| crystal | symmetry | case | functional | remark | result | measured |
|---|---|---|---|---|---|---|
| alpha-lithium oxide | - | - | PBE+D3 | - | computed lowest direct bandgap 5.282 eV | - |
| AuInAsCl | R3m | - | MACE-MPA-0 (machine-learned potential) | - | formation energy from the elements -0.24 eV atom⁻¹ | - |
| orthorhombic WVSi2 | Pmc2_1, no. 26 | - | GGA-PBE | - | mean density of states in a window of roughly ±0.2 eV centred on E_F 0.589 states/eV per atom; spin polarisation of the electronic states near the Fermi level -15.11 %; maximum local spin moment 0.569 Bohr magnetons | - |
| YLuO3 | R-3 | at 4.5 GPa | PET-OMat-S (machine-learned potential) | - | mean atomic volume 13.7 Å³/atom | - |
| TaN | P63/mmc | - | LDA+SOC | doubtful | mean Fermi velocity ⟨v_F⟩ 4.428 10⁵ m/s | - |
| monoclinic ordered ZnSe0.75Te0.25 | Cm, no. 8 | uniaxially strained by +3% along [010] | PET-OMAD-S (machine-learned potential) | - | strain-induced change in total energy 4.756 meV atom⁻¹; tension-positive uniaxial stress 2.087 GPa | - |
| VW3S8 | Imm2 | - | GFN1-xTB (tight binding) | - | mean atomic volume 16.5 Å³/atom | - |
| ZrTiO4 | Pmn21 | -1.5% biaxial strain in the (001) plane | GGA-PBEsol | - | computed bandgap energy 2.17 eV | unstrained ZrTiO4 (alloy, Pbcn): band gap 3.65 eV (diffuse reflectance at room temperature) |
| orthorhombic CoTl2O4 | Cmcm, no. 63 | - | PBE+U | - | mean atomic volume 14.7 Å³/atom | - |
| zinc-blende ZnSe | F-43m | +1% biaxial strain in the (001) plane, other dimensions held | GGA-PBEsol | without LO-TO splitting | highest phonon wavenumber at q = 0 (without LO–TO splitting) 202 cm-1 | unstrained ZnSe (zincblende, F-43m): highest zone-centre phonon 207 cm⁻¹ (Raman scattering) |
| monoclinic YSc3InN5 | Cm, no. 8 | - | GGA-PBEsol | - | formation energy from the elements -1.56 eV atom⁻¹ | - |
| cubic PTO | Pm-3m, no. 221 | Pmmm prior to relaxation | PW91 | - | formation energy from the elements -2.32 eV atom⁻¹ | PbTiO3 (P4mm): formation enthalpy -1191 kJ/mol, or -2.468 eV/atom (single crystal, 298 K, Knudsen effusion mass spectrometry with DSC heat capacities) |
| tetragonal La2CoZrO6 | P4/mmm, no. 123 | - | MACE-MPA-0 (machine-learned potential) | - | mean atomic volume 13.5 Å³/atom | - |
| GeSi7C8 | R3m | - | PET-OMat-S (machine-learned potential) | - | G_Hill 177.0 GPa; E_Hill 411.4 GPa; stiffness matrix element C11 458.3 GPa; stiffness matrix element C12 98.54 GPa; stiffness matrix element C13 50.40 GPa; stiffness matrix element C33 511.4 GPa | - |
| InGa5Te6 | - | 2D sheet, biaxial in-plane strain ε = -2.4% | GGA-PBEsol | - | electron affinity (EA) 3.50 eV | - |
| cadmium dolomite (Mg0.5Cd0.5CO3) | - | (0001) in-plane biaxial strain of -1.5%, no out-of-plane cell relaxation | PET-MAD-S 1.6 (machine-learned potential) | - | strain-induced change in total energy 4.711 meV atom⁻¹; average of the two in-plane principal stresses (tension taken as positive) -5.083 GPa | - |